Crystal & Space group & Case & Method & Remark & Result & measured \\
\hline
ScTeSe4 & C2/m & sheet, 1 layer & HSE06+D3(BJ) & - & density of states within about 0.2 eV of the Fermi level 0.434 states/eV per atom & - \\
CaSr₄Ba & P4/mmm & (1 0 1) facet, 13.3 Å film & HSE06 & - & density of states within about 0.2 eV of the Fermi level 1.223 states/eV per atom & - \\
CoNb & Pnma & - & r2SCAN+rVV10 & - & density of states within about 0.2 eV of the Fermi level 0.601 states/eV per atom & - \\
GaV₂C & R3m & - & PBEsol & - & density of states within about 0.2 eV of the Fermi level 0.521 states/eV per atom; mean Fermi velocity 3.237 10⁵ m/s & - \\
Cu₃Sr₂O₅ & Cmmm & (1 0 0) facet, 5.8 Å film & PBEsol & - & density of states within about 0.2 eV of the Fermi level 0.395 states/eV per atom & - \\
Ti₄TaC₅ & I4/m & - & HSE06 & - & density of states within about 0.2 eV of the Fermi level 0.154 states/eV per atom & - \\
Mg2Rh2Al & P4/mbm & (100) surface, 9.4 Å film & PBEsol & - & density of states within about 0.2 eV of the Fermi level 0.449 states/eV per atom & - \\
Hf₂ScSi₂ & P4/mbm & (1 0 0) facet, 3.5 Å film & HSE06 & - & density of states within about 0.2 eV of the Fermi level 0.749 states/eV per atom & - \\
Cr₂As & P4/nmm & - & PBEsol & doubtful & density of states within about 0.2 eV of the Fermi level 0.697 states/eV per atom; spin polarisation near the Fermi level -38.79 %; largest spin moment on one atom 1.357 μB & ordered moment = 0.4 μB (for Cr, neutron diffraction) \\
In₂Au₅Sb₂ & P-3m1 & - & PBEsol & - & density of states within about 0.2 eV of the Fermi level 0.398 states/eV per atom & - \\
Pd₃Mo₂ & - & (001) thin film, about 10 Å thick ({100} on the underlying cubic axes), with Pt for the outermost Pd & r2SCAN & - & density of states within about 0.2 eV of the Fermi level 0.912 states/eV per atom & - \\
PdHfSb & Pnma & (0 1 0) facet, 4.4 Å film & HSE06 & - & density of states within about 0.2 eV of the Fermi level 0.554 states/eV per atom & - \\